Calculated properties

Task: estimate the r2SCAN+rVV10 result for S7W3 (P2, No. 3).
Answer: formation energy -0.8 eV per atom

Q: What does r2SCAN give for zircon-type ZrSiO4?
A: The formation energy is -3.4 eV per atom.
In the lab, it shows a formation enthalpy of -2033.4 kJ/mol (zircon, 298 K).

Task: estimate the r2SCAN result for BaC2 (barium dicarbide) (Cmcm, No. 63).
Answer: formation energy 0.0 eV per atom
In experiments on BaC2 (I4/mmm), the formation enthalpy is -18 kcal/mol (298 K).

Task: estimate the r2SCAN result for CaGeO3 (calcium metagermanate) (I4_1/a, No. 88).
Answer: formation energy -2.5 eV per atom
In the lab, CaGeO3 (triclinic, P-1) shows a formation enthalpy of -1285.3 kJ/mol (298 K).

Q: What does r2SCAN give for Hf3Li5Te14Ti4 (P-3m1, No. 164)?
A: The formation energy is -1.0 eV per atom.

Q: What does r2SCAN+rVV10 give for geversite (platinum diantimonide) (non-spin-polarized)?
A: The formation energy is -0.5 eV per atom.
In the lab, PtSb2 (Pa-3) shows a formation enthalpy of -159.6 kJ/mol (powder, high-temperature direct synthesis calorimetry).

Q: What does r2SCAN+U give for CuMn3O4 (C2/m, No. 12)?
A: The formation energy is -1.7 eV per atom.

Q: What does r2SCAN give for AuSc3 (Pnma, No. 62)?
A: The formation energy is -0.5 eV per atom.

Task: estimate the r2SCAN result for NaNbO6Rh2 (Pnma, No. 62).
Answer: formation energy -1.8 eV per atom

Q: What does r2SCAN+rVV10 give for Bi2O6ZnZr (P-3m1, No. 164)?
A: The formation energy is -1.9 eV per atom.

Task: estimate the r2SCAN result for triclinic dimagnesium diborate.
Answer: formation energy -2.9 eV per atom

Q: What does r2SCAN give for La3O6Y (P-3m1, No. 164) (non-spin-polarized)?
A: The formation energy is -3.7 eV per atom.

Q: What does r2SCAN give for FRhS (P2/m, No. 10)?
A: The formation energy is -0.8 eV per atom.

Q: What does r2SCAN give for Ga5O4Ti (P-1, No. 2)?
A: The formation energy is -1.6 eV per atom.

Task: estimate the r2SCAN result for ordered V3In0.5Ga0.5 (P4/mmm, No. 123).
Answer: formation energy -0.1 eV per atom

Task: estimate the r2SCAN+rVV10 result for CrSSe3TiZn (P4_1, No. 76).
Answer: formation energy -1.1 eV per atom